Simulation summary

When SiGe (Amm2) (+1.2% biaxial strain in the (100) plane) is calculated with PBE0, the calculated lowest direct band-gap energy E_dir is 1.688 eV. When Ba2ZnTeO6 (Fm-3m) ((001) in-plane biaxial strain of +2%, no out-of-plane cell relaxation) is calculated with HSE06@PBE, the calculated lowest direct band-gap energy E_dir is 2.055 eV. When MgGeN2 (Pna21) is measured, the band gap is 4.28 eV (film, optical transmittance). When magnesium germanium nitride (MgGeN2) (P3m1) (+3% axial strain in the [0001] direction) is calculated with WC, the calculated lowest direct band-gap energy E_dir is 0.231 eV. When CsRbTiCl6 (F-43m) is calculated with WC, the calculated lowest direct band-gap energy E_dir is 2.224 eV.